Volume: theory against experiment

### tarapacaite (K2CrO4)
| source | value | notes |
|---|---|---|
| DFT (LDA) | 15.1 Å³/atom | calculated |
| DFT-HSE06 | 17.19 Å³/atom | calculated |
| DFT-PBE | 17.64 Å³/atom | calculated |
| PBE0 | 17.15 Å³/atom | calculated |
| AM05 | 17.26 Å³/atom | calculated |
| DFT-PBEsol | 16.46 Å³/atom | calculated |
| B3LYP | 17.83 Å³/atom | calculated |
| DFT-r2SCAN | 16.52 Å³/atom | calculated |
| experiment | 16.84 Å³/atom | diffraction |

### AlB2-type ThNi2
| source | value | notes |
|---|---|---|
| PET-OMat-S (machine-learned potential) | 18.25 Å³/atom | calculated |
| DFT-r2SCAN | 18.11 Å³/atom | calculated |
| DFT-PBE | 18.44 Å³/atom | calculated |
| MACE-MPA-0 (machine-learned potential) | 18.33 Å³/atom | calculated |
| DFT (LDA) | 17.11 Å³/atom | calculated |
| rVV10 | 18.83 Å³/atom | calculated |
| r²SCAN+rVV10 | 17.88 Å³/atom | calculated |
| DFT-PBEsol | 17.61 Å³/atom | calculated |
| experiment | 17.47 Å³/atom | diffraction |

### KCuNpS3 (Cmcm)
| source | value | notes |
|---|---|---|
| DFT-r2SCAN | 23.8 Å³/atom | calculated |
| DFT-HSE06 | 24.07 Å³/atom | calculated |
| experiment | 23.42 Å³/atom | 296 K, diffraction |

### VRh3 (Pm-3m)
| source | value | notes |
|---|---|---|
| MACE-MPA-0 (machine-learned potential) | 13.93 Å³/atom | calculated |
| DFT-r2SCAN | 13.44 Å³/atom | calculated |
| MS-PBEl | 13.42 Å³/atom | calculated |
| DFT (LDA) | 12.99 Å³/atom | calculated |
| TPSS | 13.47 Å³/atom | calculated |
| DFT-HSE06 | 13.21 Å³/atom | calculated |
| DFT-PBEsol | 13.24 Å³/atom | calculated |
| PET-OMAD-S (machine-learned potential) | 13.21 Å³/atom | calculated |
| experiment | 13.66 Å³/atom | diffraction |
| experiment | 13.55 Å³/atom | diffraction |